Simulation summary

* Nb$_5$CN$_4$ [I4/m], neutral O interstitial defect, 30-site supercell, all Δμ = 0 relative to the elemental phases: r2SCAN meta-GGA (remark: doubtful: it includes the strain energy of another functional's geometry) defect formation enthalpy ΔH$_f$ 1.64 eV
* W2S3Se [P3m1], As substituting for Se, 1 in 4: PBE+D3(BJ) a-axis lattice constant 3.188 angstrom, c lattice constant 12.17 angstrom, average distance from the dopant site to its 3 nearest neighbors 2.550 angstrom, volume change per atom -0.583 %
* AgSbBr$_4$ [P2/m], two-dimensional structure, 2L: PBE+D3(BJ) reciprocal of the direction-averaged inverse hole effective mass 1.353 m0
* (11-20) Cd$_3$ZnS$_2$Se$_2$ surface [R3m], 10.3 Å thick layer: DFT (PBEsol) mean nearest-neighbor separation 2.461 angstrom, slab thickness between the outermost nuclei 9.103 angstrom, minimum interatomic distance 2.250 angstrom
* HfSe2, I substituting for Se in a sheet, under -0.8% of biaxial strain in its plane, 1 in 24: DFT (PBE) (remark: doubtful: it includes the strain energy of another functional's geometry) substitution energy 0.47 eV
* SnSSe [P2$_1$/m], two-dimensional structure, 1L: revPBE+D3(BJ) (remark: doubtful: it includes the strain energy of another functional's geometry) heat of formation -0.37 eV per atom
* (001) Hf$_3$S$_4$ surface [C2/m], 11.2 Å thick layer: DFT (PBE) vacuum work function 3.58 eV
* InAlN2 [I-42d], (110) surface, 8.3 Å film: PBE+rVV10L E$_{vac}$ − E$_{CBM}$ 4.38 eV
* (100) Sc$_4$InN$_5$ surface [C2/m], 18.4 Å thick layer: DFT (PBE) vacuum work function 3.03 eV
* (100) TiMo$_3$CN surface [Imm2], 4.3 Å thick layer: DFT (PBE) near-Fermi-level density of states (DOS, window half-width ≈ 0.2 eV) 0.706 states/eV per atom
* Lu$_2$FeNi$_3$B$_4$C$_2$ [C222]: PET-OMat-S (machine-learned potential) atomic volume 10.6 A^3/atom
* CoAuTl$_2$Al$_2$ [R-3m]: DFT (PBEsol) near-Fermi-level density of states (DOS, window half-width ≈ 0.2 eV) 0.562 states/eV per atom
* perovskite RbMnF$_3$ [Pm-3m]: PET-OMat-S+D3(BJ) (machine-learned potential) (remark: not the ground state) bulk elastic modulus 61 GPa; vs lab value: bulk modulus = 67.5 GPa (perovskite, 300 K, adiabatic, ultrasonic pulse)
* PtNiSi [F-43m], substitutional Cu on the Pt site, 1 of 8 replaced: DFT (PBEsol) near-Fermi-level density of states (DOS, window half-width ≈ 0.4 eV) 0.476 states/eV per atom
* CoPd$_2$Ni [Pmm2], substitutional Fe on the Co site, Fe doping level: 25%: DFT (PBEsol) near-Fermi-level density of states (DOS, window half-width ≈ 0.4 eV) 1.126 states/eV per atom, spin polarization near the Fermi level -58.56 %, total spin moment per cell 13.72 Bohr magnetons, maximum spin magnetic moment on a single atom 2.995 Bohr magnetons
* CeCo2Si2 (cerium cobalt silicide) [I4/mmm, tetragonal], (100)-oriented surface, 5.8 Å slab: DFT (PBE) (remark: doubtful) near-Fermi-level density of states (DOS, window half-width ≈ 0.2 eV) 1.888 states/eV per atom
* alpha-GeSe, two-dimensional structure, 3L: DFT-LDA calculated band gap E$_g$ 0.86 eV; vs lab value: GeSe (Pnma): band gap = 1.26 eV (nanostructure, 4 layers, diffuse reflectance)
* TaMo$_2$N$_3$ [Pmm2]: MACE-MPA-0 (machine-learned potential) Hill shear modulus 168.8 GPa, E$_{Hill}$ 445.1 GPa, Poisson's ratio (Voigt–Reuss–Hill average) 0.318
* L11 AgSbTe$_2$, neutral Li interstitial defect, 28-atom supercell: r2SCAN meta-GGA greatest distance moved by any host atom 0.232 angstrom
* Mg$_2$SnGeO$_6$ [R3], neutral O vacancy (site 2 of 2), 40-atom supercell: PBE+D3(BJ) calculated widest gap in the density of states around E$_F$ 2.152 eV, calculated occupied-unoccupied gap 2.152 eV
* RhCo3Ni [Imm2]: DFT (PBE) (remark: doubtful: it includes the strain energy of another functional's geometry) heat of formation 0.05 eV per atom
* Ta$_5$NbN$_6$ [Cm], neutral Ta vacancy (site 2 of 4), 24-atom supercell: DFT (PBE) near-Fermi-level density of states (DOS, window half-width ≈ 0.4 eV) 0.249 states/eV per atom
* ScInGa$_2$O$_6$ [R3]: WC (remark: doubtful) reciprocal of the direction-averaged inverse hole effective mass 1.957 m0
* (100) C49 HfSi$_2$ surface, 3.7 Å thick layer: DFT (PBEsol) vacuum work function 4.49 eV; vs lab value: HfSi2 (Cmcm): work function = 4.51 eV (298 K)
* In$_3$NPSb [P3m1]: SCAN near-Fermi-level density of states (DOS, window half-width ≈ 0.4 eV) 0.194 states/eV per atom
* (100) beta-GaAlO$_3$ surface, 17.5 Å thick layer: DFT (PBEsol) ionization potential (IP) 6.84 eV
* orthorhombic GeS [Pnma], sheet, 1 layer: PET-OMat-S (machine-learned potential) (remark: doubtful: it includes the strain energy of another functional's geometry) heat of formation -0.24 eV per atom
* Sn$_4$S$_7$Se [Cm], two-dimensional structure, 2L: PBE+D3(BJ) reciprocal of the direction-averaged inverse hole effective mass 0.426 m0
* PdTe2 [P-3m1], (10-10) surface, 14.2 Å film: SevenNet-0 (machine-learned potential) surface energy 0.16 J m-2
* CdHgZr2S6 [R32]: DFT (PBE) heat of formation -0.98 eV per atom
* Mo$_2$WTe$_6$, two-dimensional structure: LAK (remark: doubtful: it includes the strain energy of another functional's geometry) heat of formation -0.09 eV per atom
* Y2ScInN4 [I-4m2], Mg substituting for In, 1 in 4: DFT (PBEsol) a-axis lattice constant 4.724 angstrom, c lattice constant 9.373 angstrom, average distance from the dopant site to its 6 nearest neighbors 2.342 angstrom, volume change per atom -0.714 %